First-principles data

GGA-PBEsol run on monoclinic Ag2ZnSiO4 [Pc], +0.8% equibiaxial strain in (001) finished: average electron effective mass = 0.31 m0
PET-OMat-S (machine-learned potential) run on monoclinic ordered W0.6Mo0.4N [Cm] finished: Voigt–Reuss–Hill shear modulus = 133.0 GPa, Young's modulus (Voigt–Reuss–Hill average) = 354.9 GPa, Poisson's ratio from the Hill-averaged bulk and shear moduli = 0.334, polycrystalline longitudinal elastic wave velocity vl = 6.378 km s⁻¹, transverse sound velocity vt of the polycrystalline aggregate = 3.182 km s⁻¹, θD from elastic constants = 488.7 K
SCAN run on orthorhombic Sn2CdO3 [Pmn2_1] finished: mh* (harmonic average over directions) = 0.432 m0
GGA-PBEsol run on Ru4CoIr7 [C2], -3.6% uniaxial strain along [010] finished: DOS within ~0.4 eV of EF = 0.963 states/eV per atom, strain energy Es = 37.58 meV per atom, uniaxial stress σ (positive in tension) = -25.96 GPa
LDA run on orthorhombic C14H9I [Pnma], at 1.5 GPa (remark: doubtful) finished: average electron effective mass = 1.63 m0
GGA-PBEsol run on monoclinic RbAg3S2 [C2/m] finished: mean atomic volume = 22.1 Å³/atom; vs experimental value: volume = 23.08 Å³/atom (diffraction)
GGA-PBEsol run on 2H-LiTaSe2 [P6_3/mmc] finished: mh* (harmonic average over directions) = 0.736 m0, Voigt–Reuss–Hill shear modulus = 52.81 GPa, Young's modulus (Voigt–Reuss–Hill average) = 128.6 GPa, C11 = 170.1 GPa, C12 = 41.65 GPa
TASK run on trigonal ordered HgBe2S1.5Se1.5 [P3m1] finished: average electron effective mass = 0.34 m0